We ran PBEsol on CSi₃ (space group R3m, #160) and found that its volume per atom is 14.4 A^3/atom.

We ran PBEsol on a (0001) film of Ru (about 8 Å thick, with Ir for the outermost Ru) and found that its DOS near EF (about ±0.2 eV) is 0.898 states/eV per atom.

We ran r2SCAN on Al₂AsBi (112̄0) (space group R3m, #160) (8.6 Å thick layer) and found that its ionization potential (IP) is 4.91 eV.

When Cd₃S₂Te (space group P3̄m1, #164) is calculated with r2SCAN, the DOS near EF (about ±0.2 eV) is 0.162 states/eV per atom.

When SrCu₄As₂ (strontium copper arsenide) (space group R3̄m, #166) is calculated with r2SCAN, the DOS near EF (about ±0.4 eV) is 0.199 states/eV per atom.

We ran r2SCAN on a S-on-Se substitution (S_Se) in PdSeTe (space group P3m1, #156) (1/9 substitution) and found that its lattice parameter a is 3.916 Å, its unit-cell edge length c is 5.042 Å, its average distance from the dopant site to its 3 nearest neighbors is 2.486 Å and its relative variation of the volume per atom is -0.658 %.

We ran WC on rock salt lead monotelluride (001) (space group Fm3̄m, #225) (9.7 Å thick layer) and found that its surface energy γ is 0.27 J m⁻².

We ran rSCAN on the (100) surface of LiAgF2 (space group Pmn21) (7.8 Å film) (remark: doubtful: it includes the strain energy of another functional's geometry) and found that its surface energy γ is 0.41 J m⁻².

When GeNiPdSi (010) (space group Pmn2₁, #31) (10.9 Å thick layer) is calculated with PBE (remark: doubtful: it includes the strain energy of another functional's geometry), the surface energy γ is 1.26 J m⁻².

When CNNb₄ (space group P2₁/m, #11) is calculated with PBEsol, the elastic Debye temperature θD is 535.1 K.

When a Si-on-Sb substitution (Si_Sb) in AsGa₃PSb (space group P3m1, #156) (1/4 substitution) is calculated with PBE (remark: doubtful: it includes the strain energy of another functional's geometry), the energy of substitution is 0.36 eV.

When ordered Zr₀.₅Ti₀.₅N (110) (space group P4/mmm, #123) (6.7 Å thick layer) is calculated with PBEsol (remark: doubtful: it includes the strain energy of another functional's geometry), the surface energy γ is 1.48 J m⁻².

We ran r2SCAN on a Cd-on-Li substitution (Cd_Li) in LiAgCl₂ (lithium silver chloride) (space group C2/m, #12) (1/8 substitution) (remark: doubtful: it includes the strain energy of another functional's geometry) and found that its energy of substitution is 3.52 eV.

When BiNi₂Sb (space group P6̄m2, #187) is calculated with PBE, the volume per atom is 18.9 A^3/atom.

We ran SevenNet-0 (machine-learned potential) on ThCr2Si2-type As₂LaPd₂ (100) (6.4 Å thick layer) and found that its surface energy γ is 0.66 J m⁻².

We ran PBEsol+D3 on Al₂AsGa₄P₅ (space group P1, #1) and found that its directional harmonic mean hole mass ⟨1/mh*⟩⁻¹ is 0.294 m₀ and its energy of mixing ΔE_mix (reference states: Ga₂AlP₃ and Ga₂AlAs₃, both in space group Cc) is 4.297 meV/atom.

When a two-dimensional (2D) nanosheet of Al₂BrP is calculated with rev-vdW-DF2, the ionization potential (IP) is 5.09 eV.

When a Ru-on-Al substitution (Ru_Al) in B2 cobalt monoaluminide (space group Pm3̄m, #221) (1/16 substitution) is calculated with PET-OMat-S (machine-learned potential), the energy of substitution is 2.36 eV.

We ran PBE+D3 on BiIn₅Sb₄ (112̄0) (space group R3m, #160) (7.0 Å thick layer) and found that its electron affinity is 4.18 eV.

When sinoite (disilicon dinitride oxide) is calculated with HSE06, the calculated VBM–CBM gap is 6.58 eV.

When a (111) thin film of gold (Au) (≈9 Å thick, Au → Mo substitution at the outermost Au sites) is calculated with PBE (remark: doubtful), the DOS near EF (about ±0.2 eV) is 0.754 states/eV per atom.

We ran r2SCAN on ordered BiOI₀.₂₅Br₀.₇₅ (space group Pm, #6) and found that its volume per atom is 23.5 A^3/atom.

When ordered In₀.₅Ga₁.₅NAs (space group Fmm2, #42) is calculated with PET-OMat-S (machine-learned potential), the volume per atom is 18.3 A^3/atom.

When InGaSe2 (space group P-3m1) is calculated with r2SCAN+D3(BJ), the directional harmonic mean hole mass ⟨1/mh*⟩⁻¹ is 0.221 m₀.

When AlGaLaO₆Sc (space group R3, #146) is calculated with GW (G0W0@PBE), the calculated VBM–CBM gap is 6.79 eV.

We ran HSE06 on a sheet of HfSSe (space group P3m1) (1 layer) (remark: doubtful) and found that its ionization potential (IP) is 6.27 eV.

We ran PBE on gallium(III) antimonide-I (110) (8.8 Å thick layer) and found that its ionization potential (IP) is 4.56 eV. Measurements on the (110) surface of GaSb (F-43m) find an ionisation energy of 4.91 eV ((110) face).

We ran PBEsol on InScO₃ (indium scandium oxide) (space group R32, #155) and found that its E_f is -2.62 eV per atom.

When a two-dimensional (2D) nanosheet of alpha-plumbous oxide (space group P4/nmm, #129) (3-layer) is calculated with rev-vdW-DF2, the cleavage energy Ecl is 0.29 J m⁻².

We ran PBEsol on Sr₂ZrRuO₆ (strontium zirconium ruthenium oxide) (space group I4/m, #87) and found that its DOS near EF (about ±0.4 eV) is 0.295 states/eV per atom, its spin polarisation near the Fermi level is -59.87 % and its largest atomic spin magnetic moment is 1.388 μB.

We ran r2SCAN on hexagonal chromium disilicide (0001) (4.2 Å thick layer) and found that its mean distance to the closest neighbouring atom is 2.445 Å, its z_max − z_min of the slab's atomic positions is 2.280 Å and its minimum nearest-neighbour distance is 2.445 Å.

When the (010) surface of In4GaAs2Sb3 (space group Cm) (6.7 Å film) is calculated with r2SCAN, the surface energy γ is 0.49 J m⁻².